Simulation summary

MACE-MPA-0+D3(BJ) (machine-learned potential) predicts that Ba2GaTaN4 (P4mm) has a shear modulus (Hill average) of 40.02 GPa, a Young's modulus (Hill average) of 107.2 GPa, an elastic constant C11 of 161.7 GPa, an elastic constant C12 of 133.1 GPa, an elastic constant C13 of 65.97 GPa and an elastic constant C33 of 162.7 GPa.
optB88-vdW predicts that NbWS2Se2 (P3m1) (+2% biaxial strain in the (0001) plane) has a density of states within about 0.2 eV of the Fermi level of 0.505 states/eV per atom.
PBEsol gives Co4GeSi3 (R3, #146) a volume of 10.9 Å³ per atom.
PBEsol gives cubic YSn3 ([111] axis strained uniaxially by -3.6%) a mean Fermi velocity of 6.975 10⁵ m/s, an energy relative to the unstrained cell of 8.358 meV/atom and a uniaxial stress, positive in tension of -3.060 GPa.
PBE gives La4S5O (Cm, #8) (ε_biax = -2.4% in the (001) plane) a lattice constant a of 16.71 Å, a lattice constant b of 4.186 Å, a lattice constant c of 7.995 Å, a density of 4.810 g/cm³, a mean distance to the nearest neighbour of 2.680 Å and a shortest distance from S to its first shell of neighbours of 2.786 Å.
optB88-vdW gives P4O4SeTe (C2/m, #12) (remark: doubtful: the gap is so narrow that the bands may be crossed or inverted) a calculated smallest direct gap of 0.221 eV.
HSE06 gives MgFBr (P63/mmc) (-1.2% uniaxial strain along [1-100]) a calculated band gap of 5.17 eV.
PBE predicts that KYHf2O6 (P4/mmm, #123) has a mean electron effective mass of 0.50 electron masses.
PBE+U predicts that Na8Mn5O10 (Cm) has a net magnetic moment of 0.74 μB per atom.
PET-OMAD-S (machine-learned potential) gives Ga5P4As (R3m, #160) an elastic constant C44 of 38.59 GPa.
PBE gives Zr3Cu4Ge2 (P-62m) a volume of 16.2 Å³ per atom.
r2SCAN predicts that Ti2SiGe (Pmmm) (+1% biaxial strain in the (001) plane) has a density of states within about 0.2 eV of the Fermi level of 0.532 states/eV per atom.
When unstrained FePt (P4/mmm) is measured, the volume is 13.80 Å³/atom (diffraction). r2SCAN predicts that L10-ordered iron platinum (ε_biax = +0.5% in the (001) plane) has a volume of 14.0 Å³ per atom.
revPBE+SOC predicts that hcp Sc (P63/mmc) has a density of states within about 0.2 eV of the Fermi level of 1.935 states/eV per atom.
PBE gives TaNbP2O10 (Pm, #6) (remark: doubtful) a hole mass (harmonic mean over directions) of 2.567 m_e.
PBEsol predicts that a 2D slab of WTe2 (tungsten telluride) (uniaxially strained in-plane by -0.8%, normal to a shortest lattice vector) has a lowest optical phonon at the zone centre (negative if imaginary) of 122.1 cm⁻¹.
CHGNet 0.3.0 (machine-learned potential) gives La2CoAlO6 (P4/mmm, #123) a lowest optical phonon at the zone centre (negative if imaginary) of 58.81 cm⁻¹.
PBEsol gives a 2D slab of WS2 (tungsten disulphide) an electron affinity of 3.79 eV.
revTPSS predicts that CuAu-I-type Ga2SbAs (ε_biax = +2.25% in the (100) plane) has an energy relative to the unstrained cell of 9.241 meV/atom and a mean in-plane stress, positive in tension of 2.593 GPa.
PBEsol predicts that K3CuCr2O8 (P-3m1) has a density of 3.418 g/cm³, a mean distance to the nearest neighbour of 1.911 Å, a lattice constant a of 5.614 Å, a lattice constant c of 7.348 Å and a mean distance from the Cu site to its 6 nearest neighbours of 2.124 Å.
PBEsol gives Zn3Pt3Si2 (Pmmm) (at 8 GPa) a volume of 13.3 Å³ per atom.
PBEsol predicts that WMoGe2Si2 (Cm, #8) (ε_biax = +2% in the (001) plane) has a lattice constant a of 8.166 Å, a lattice constant b of 4.693 Å, a lattice constant c of 9.138 Å, a density of 9.126 g/cm³, a mean distance to the nearest neighbour of 2.621 Å and a shortest distance from W to its first shell of neighbours of 2.582 Å.
As measured, CdTe (cubic ZnS type, F-43m) has a bulk modulus of 42 GPa (mean cation polyhedral modulus, equals crystal's by symmetry). r2SCAN predicts that cinnabar-type CdTe (P3121) has a bulk modulus of 46 GPa.
PBEsol gives a 2D slab of Sb2SeTe2 (-1.5% uniaxial strain along the shortest lattice vector) a hole mass (harmonic mean over directions) of 0.254 m_e, an energy relative to the unstrained cell of 1.324 meV/atom and a uniaxial stress, positive in tension of -0.931 N/m.
PBE gives Al4PAsSb2 (Pm, #6) (at the lattice parameters of Ga4PAsSb2) a hole mass (harmonic mean over directions) of 0.330 m_e.
PBE gives DyCo4P2 (P42/mnm, #136) a formation energy of -0.76 eV per atom.
PBEsol predicts that a 2D slab of InScSTe2 (under an in-plane biaxial strain of -2%) has a lowest optical phonon at the zone centre (negative if imaginary) of 28.51 cm⁻¹.
PW91 predicts that IrCoNiSi6 (I4mm, #107) (remark: doubtful: it includes the strain energy of another functional's geometry) has a formation energy of -0.41 eV per atom.
PBEsol predicts that TaNbCo4 (F-43m, #216) (uniaxially strained by +2% along [001], zero transverse strain) has a mean distance to the nearest neighbour of 2.487 Å, a shortest distance from Nb to its first shell of neighbours of 2.763 Å and a longest distance from Nb to its first shell of neighbours of 2.900 Å.
When Nb5Si3 (P63/mcm) is measured, the density is 7.05 g/cm³ (hexagonal, stabilized by carbon, nitrogen and boron) and a = 7.53 Å (Mn5Si3 type, carbon-stabilised). PBEsol predicts that Nb5Si3 (pentaniobium trisilicide) (P63/mcm, #193) has a density of 7.146 g/cm³, a mean distance to the nearest neighbour of 2.594 Å, a lattice constant a of 7.508 Å, a lattice constant c of 5.224 Å and a mean distance from the Nb site to its first shell of neighbours of 2.930 Å.
PBE predicts that PbSi7 (R3m, #160) has a density of states within about 0.2 eV of the Fermi level of 0.133 states/eV per atom.
AM05 gives VNbC2 (P-6m2, #187) (-4.5% biaxial strain in (0001), no Poisson relaxation) a net magnetic moment of 0.00 μB per atom.